When the (110) surface of Ta9Nb2 (C2/m) (8.9 Å film) is calculated with HSE06, the calculated band gap is 0.00 eV.

When CaTa2O6 (C2/m) is calculated with HSE06, the calculated band gap is 5.90 eV. When CaTa2O6 (phase not stated) is measured, the band gap is 4.0 eV.

When SrLiP (P6₃/mmc) is calculated with GW (G0W0@r²SCAN), the calculated band gap is 2.33 eV.

We ran WC on CoNi2Cu (I4/mmm) and found that its calculated band gap is 0.00 eV.

When the AlCuSeTe (010) surface (Cc) (4.1 Å film) is calculated with mTASK, the calculated band gap is 3.38 eV.

When the Ag₃Te₂ (001) surface (P4̄2₁m) (10.2 Å film) is calculated with HSE06, the calculated band gap is 0.00 eV.

We ran r²SCAN0 on AgYSTe (C2/m) and found that its calculated band gap is 3.11 eV.

When the CrTa₈ (110) surface (I4/mmm) (20.6 Å film) is calculated with PBEsol, the calculated band gap is 0.00 eV.

We ran HSE06 on the (100) surface of LaNiCuSi2 (P4/nmm) (8.2 Å film) and found that its calculated band gap is 0.00 eV.

We ran HSEsol on Ag₂PdY₃ (P3̄m1) and found that its calculated band gap is 0.00 eV.

When the (11-20) surface of CsCaSbBr6 (P312) (14.7 Å film) is calculated with HSE06, the calculated band gap is 3.81 eV.

We ran HSE06 on the (010) surface of Sr2PdAuIn4 (Amm2) (11.4 Å film) and found that its calculated band gap is 0.00 eV.

When the InCuAgMg (110) surface (F4̄3m) (4.6 Å film) is calculated with TM, the calculated band gap is 0.00 eV.

When the ZnBa (110) surface (Pm3̄m) (5.6 Å film) is calculated with vdW-DF3-opt1, the calculated band gap is 0.00 eV.

We ran HISS on the (010) surface of HfTiNi2 (P21/m) (9.9 Å film) and found that its calculated band gap is 0.00 eV.

We ran PBEsol+DMFT on the CuAgCo₂ (100) surface (I4/mmm) (3.6 Å film) and found that its calculated band gap is 0.00 eV.

We ran PBEsol on the ZnFeTi₄ (110) surface (P4/mmm) (10.4 Å film) and found that its calculated band gap is 0.00 eV.

When the TiHfGe (101̄0) surface (P6̄2m) (12.1 Å film) is calculated with HSE06, the calculated band gap is 0.00 eV.

When In₄Be₂SiGeN₈ (Amm2) is calculated with r2SCAN, the calculated band gap is 1.43 eV.

We ran HISS on the Al₃InP₄ (010) surface (Cm) (5.9 Å film) and found that its calculated band gap is 2.24 eV.

We ran HSE03 on VRu2Zn (Immm) and found that its calculated band gap is 0.00 eV.

We ran HSE03 on Mo₂MgCaO₈ (P422) and found that its calculated band gap is 3.88 eV.

We ran HSE06 on the Sn₂ZnNi₄Y (112̄0) surface (R3̄m) (8.4 Å film) and found that its calculated band gap is 0.00 eV.

When the PtY₃ (001) surface (Pnma) (9.7 Å film) is calculated with r2SCAN, the calculated band gap is 0.00 eV.

When MgHgTe₂ (R3m) is calculated with WC, the calculated band gap is 0.47 eV.

We ran HSE06 on NiPt₂Ru₃ (P3m1) and found that its calculated band gap is 0.00 eV.

When the Sc₂NS (112̄0) surface (P6₃/mmc) (6.6 Å film) is calculated with HSE06, the calculated band gap is 0.00 eV.

We ran SCAN on the In₂SbBi (110) surface (I4̄2d) (9.4 Å film) and found that its calculated band gap is 0.43 eV.

We ran HSE12s+SOC on W₄Mo₃TaB₄ (Amm2) and found that its calculated band gap is 0.00 eV.

When silver aluminum telluride (Pmn2₁) is calculated with HSE06, the calculated band gap is 0.66 eV. Experiment gives AgAlTe2 (I-42d) a band gap of 2.35 eV.

When Fe2Pd3Ni (C2/m) is calculated with PBEsol, the calculated band gap is 0.00 eV.

When Cd₄Rb₂Cs₂SbAs₃ (I4mm) is calculated with HSE06, the calculated band gap is 0.71 eV.